First-principles data

PBEsol gives HfTi2O6 (hafnium titanium oxide) [C2] a calculated energy band gap of 2.65 eV.

MS-B86bl predicts that TiN [F-43m] has an average volume per atom of 12.2 Å³ per atom. In experiments on TiN (Fm-3m), the volume is 9.49 Å³/atom (diffraction).

r2SCAN gives Mg5SSe4 [Immm] (+3.6% uniaxial strain along [010]) a lowest zone-center optical phonon frequency (negative if imaginary) of -30.96 cm-1.

r2SCAN gives Sr3ZnO4 (strontium zinc oxide) [I-42m] a ΔE_f of -2.51 eV/atom.

WC gives L12 Ni3Pt [Pm-3m] a magnetization M of 0.59 μB/atom. In experiments on it, the saturation moment per atom is 0.415 μB (Cu3Au type, 0 K, ordered state).

r2SCAN gives KTaF6 (potassium tantalum fluoride) [R-3] (remark: doubtful) an effective mass of electrons of 8.01 m₀.

PBEsol gives wolframite-type TaGaO4 (biaxially strained by +1.2% in the (001) plane) a strain energy of 3.336 meV/atom and an average in-plane stress (tensile positive) of 4.112 GPa.

PBEsol gives Sn2Zn2As3Sb [C2] (under biaxial strain of -2.4% in the (001) plane, other dimensions fixed) a lowest zone-center optical phonon frequency (negative if imaginary) of 46.15 cm-1.

HSE06 predicts that ε1-Cu3Ge has a calculated energy band gap of 0.00 eV.

PET-MAD-S 1.6 (machine-learned potential) gives ThCr2Si2-type Ni2LaAs2 (remark: without LO-TO splitting) a highest-frequency Γ mode without LO–TO splitting of 234 cm-1.

SevenNet-l3i5 (machine-learned potential) gives the Fe-Pd-Zn compound Fe2Pd3Zn [P4/mmm] a lowest zone-center optical phonon frequency (negative if imaginary) of 43.45 cm-1.

r2SCAN predicts that InLuB2O6 [R-3] has a calculated energy band gap of 4.49 eV.

r2SCAN gives In7PAs6 [R3m] (uniaxial strain ∥ [11-20]: -1%) a lowest zone-center optical phonon frequency (negative if imaginary) of 25.69 cm-1.

HSE06+D3(BJ) gives SnGeSe4 [C2/m] a calculated energy band gap of 0.81 eV.

r2SCAN+D3(BJ) predicts that TiHf2SeS5 [P1] has a harmonic mean of the directional hole effective masses of 0.654 m₀, a highest Γ-point phonon frequency of the simulation cell of 335.1 cm-1 and an energy of mixing ΔE_mix (reference states: Hf2TiSe6 and Hf2TiS6, both in space group R-3) of 0.789 meV/atom.

r2SCAN+D3(BJ) gives Fr2AsOCl3F2 [Cm] (remark: doubtful: it includes the strain energy of another functional's geometry) a ΔE_f of -1.87 eV/atom.

PBEsol predicts that cinnabar HgTe has a lowest zone-center optical phonon frequency (negative if imaginary) of 21.95 cm-1.

HSE06 predicts that NaRuPb2O6 (sodium ruthenium lead oxide) [R3] (remark: doubtful: it relaxed to a cell whose proportions differ from the given one's by over 8%) has a bulk modulus B_0 of 74 GPa.

PBEsol gives W2Si (tungsten silicide) [P-3m1] (at the lattice parameters of W2Al) an average DOS within approximately ±0.2 eV of the Fermi level of 0.680 states/eV per atom, a ⟨v_F⟩ of 6.193 10⁵ m/s, a direction-averaged ω_p of 7.365 eV, a ħω_p,ab of 6.908 eV, an intraband plasma energy for polarisation parallel to the c axis of 8.204 eV and a (ρλ)_avg over directions of 6.454 10⁻¹⁶ Ω m².

r2SCAN predicts that α-Pt2Si has a ΔE_f of -0.77 eV/atom. In the lab, it shows a formation enthalpy of -190 kJ/mol (298.15 K, calorimetry).

PET-OMAD-S+D3(BJ) (machine-learned potential) gives SiTe [Cmc21] (-3% biaxial strain in the (010) plane) (remark: doubtful: it relaxed to a cell whose proportions differ from the given one's by over 8%) an average volume per atom of 24.4 Å³ per atom.

PBEsol predicts that In2Al2NP3 [Pmm2] (+3% uniaxial strain along [010]) (remark: without LO-TO splitting) has a highest-frequency Γ mode without LO–TO splitting of 632 cm-1.

SevenNet-l3i5 (machine-learned potential) gives Cs2AsNO6 [Pmm2] a highest Γ-point phonon frequency of the simulation cell of 1317 cm-1.

r2SCAN gives NbTiN (niobium titanium nitride) [P31m] (at the lattice parameters of NbVN) (remark: doubtful) a phonon-limited basal-plane resistivity at room temperature of 56.33 μΩ cm, an e-ph resistivity at room temperature (I ∥ c) of 46.78 μΩ cm, an electron-phonon coupling constant λ of 0.253 and an electronic mean free path at room temperature of 6.430 nm.

r2SCAN+rVV10 gives BiIn2Ni4Ti4Sb [I-4] a harmonic mean of the directional hole effective masses of 0.869 m₀ and an energy of mixing ΔE_mix (reference states: Ti2Ni2InSb and Ti2Ni2InBi, both in space group I-42d) of 0.785 meV/atom.

MS1 gives the Ta-Cu-Al compound TaCuAl2 [P4/mmm] (at the lattice parameters of TaCuGa2) a calculated energy band gap of 0.00 eV.

rev-vdW-DF2 gives 2H-SnS2 [P-3m1] (at 4.5 GPa) an average volume per atom of 20.7 Å³ per atom.

r2SCAN predicts that LaYO3 (lanthanum yttrium oxide) [P-3m1] (at 5 GPa) has a lowest zone-center optical phonon frequency (negative if imaginary) of 81.98 cm-1, a κ_l,avg (300 K) of 5.189 W/m·K, a lattice thermal conductivity perpendicular to the c axis at room temperature of 5.178 W/m·K, a κ_ph ∥ c at room temperature of 5.211 W/m·K and an isotropic average of the lattice thermal conductivity tensor at room temperature in the absence of isotopic disorder of 5.191 W/m·K.

PBEsol gives InB4N3P2 [Imm2] (remark: doubtful) an average electronic part of the relative permittivity of 8.728 and a direction-averaged n(0) of 2.954.

optB88-vdW gives Sr2PdPtPb6 [Amm2] an average DOS within approximately ±0.2 eV of the Fermi level of 0.400 states/eV per atom.

HSE12s predicts that ZrS (zirconium sulfide) [P4/nmm] (biaxially strained by -0.8% in the (110) plane) (remark: doubtful) has a ⟨v_F⟩ of 5.078 10⁵ m/s.

r2SCAN predicts that Ba2Lu2O5 [P4/mmm] (remark: without LO-TO splitting) has a highest-frequency Γ mode without LO–TO splitting of 724 cm-1.